Computed values

Zr3Co2Cu (P4/mmm) | MACE-MPA-0 (machine-learned potential) (remark: without LO-TO splitting) | maximum zone-center phonon frequency (no LO-TO splitting): 172 cm-1
Ba$_2$Au$_3$Al$_4$As (P-4m2) | PET-MAD-S 1.6 (machine-learned potential) (remark: without LO-TO splitting) | maximum zone-center phonon frequency (no LO-TO splitting): 262 cm-1
CaCu5As4 (P-3m1) | PET-MAD-S 1.6 (machine-learned potential) (remark: without LO-TO splitting) | maximum zone-center phonon frequency (no LO-TO splitting): 218 cm-1
InSbS (C2/m) | MACE-MPA-0+D3(BJ) (machine-learned potential) (remark: without LO-TO splitting) | maximum zone-center phonon frequency (no LO-TO splitting): 275 cm-1
Mg$_3$Pt$_4$Ga (P4/mmm) | MACE-MPA-0 (machine-learned potential) (remark: without LO-TO splitting) | maximum zone-center phonon frequency (no LO-TO splitting): 285 cm-1
V$_4$CrIr$_5$ (P4/mmm) | MACE-MPA-0 (machine-learned potential) (remark: without LO-TO splitting) | maximum zone-center phonon frequency (no LO-TO splitting): 266 cm-1
Ti$_2$W$_2$C$_3$ (R-3m) | PET-OMat-S (machine-learned potential) (remark: without LO-TO splitting) | maximum zone-center phonon frequency (no LO-TO splitting): 671 cm-1
C$_6$N$_6$O$_3$ (P2$_1$/c), under 6 GPa pressure | rVV10 (remark: without LO-TO splitting) | maximum zone-center phonon frequency (no LO-TO splitting): 2273 cm-1
CoNi$_3$S$_4$ (P-43m) | PET-OMat-S (machine-learned potential) (remark: without LO-TO splitting) | maximum zone-center phonon frequency (no LO-TO splitting): 344 cm-1
3C-silicon carbide (F-43m), -1% equibiaxial strain in (111) | PBEsol (remark: without LO-TO splitting) | maximum zone-center phonon frequency (no LO-TO splitting): 810 cm-1 [measured: unstrained SiC (3C (zinc blende), F-43m): highest zone-centre phonon = 797.5 cm⁻¹ (292 K, FTIR reflectance)]
Lu$_3$CP (Cmcm) | PET-OMAD-S (machine-learned potential) (remark: without LO-TO splitting) | maximum zone-center phonon frequency (no LO-TO splitting): 466 cm-1
NbRu$_5$RhAl$_5$ (I-4m2) | PBEsol (remark: without LO-TO splitting) | maximum zone-center phonon frequency (no LO-TO splitting): 368 cm-1